AlNbAs2Cl2 (space group P2/m), at 8 GPa by r2SCAN+D3(BJ) => V/N 18 Å³ per atom
rhombohedral In₂GaAlS₆ (space group R3) by DFT (PBE) => V/N 21 Å³ per atom
hexagonal Mn₆AlBSb (space group P-6) by DFT (PBE) => V/N 13 Å³ per atom
orthorhombic Nb₂Si₂CGe₃ (space group Cmm2) by DFT (PBE) => V/N 17 Å³ per atom
orthorhombic AuCuSn₈ (space group C222), -0.8% uniaxial strain along [010] by vdW-DF-cx => V/N 25 Å³ per atom
tetragonal Hf₂SnSiO₈ (space group I-4m2), +1% biaxial strain in the (001) plane by SevenNet-l3i5 (machine-learned potential) => V/N 12 Å³ per atom
monoclinic ScRh₆C₂S₂ (space group Pm) by PET-OMAD-S (machine-learned potential) => V/N 13 Å³ per atom
BaTiO3 (space group Pm), +1.5% biaxial strain in the (001) plane by CHGNet 0.3.0 (machine-learned potential) => V/N 14 Å³ per atom [experiment: unstrained BaTiO3 (R3m): volume = 12.84 Å³/atom (diffraction)]
rhombohedral Hf₃Zr₂B₄N (space group R3m) by SevenNet-l3i5 (machine-learned potential) => V/N 14 Å³ per atom
moissanite-6H (silicon carbide), started as P63mc (form 1) by DFT (r2SCAN) => V/N 10 Å³ per atom [experiment: volume = 10.36 Å³/atom (6-layer polytype, diffraction)]
cubic PtSi (platinum silicide) (space group P2₁3) by DFT (PBE) => V/N 15 Å³ per atom [experiment: PtSi (Pnma): volume = 14.79 Å³/atom (diffraction)]
Si5C3Ge2 (space group R3m), +2% biaxial strain in the (0001) plane by GFN1-xTB (tight binding) => V/N 16 Å³ per atom
MnFe2Pt4Ni5 (space group Pmmm), -2% uniaxial strain along [100] by SevenNet-l3i5 (machine-learned potential) => V/N 13 Å³ per atom
trigonal Ni₄Bi₃Sb (space group P-3m1), P-3m1 order with 50% unlike pairs by MACE-MPA-0 (machine-learned potential) => V/N 19 Å³ per atom
SiSn (space group P63mc), +2% uniaxial strain along [1-100] by PET-MAD-S 1.6 (machine-learned potential) => V/N 28 Å³ per atom
monoclinic Ta₂NbVO₁₀ (space group Pm), at 4.5 GPa by DFT (r2SCAN) => V/N 13 Å³ per atom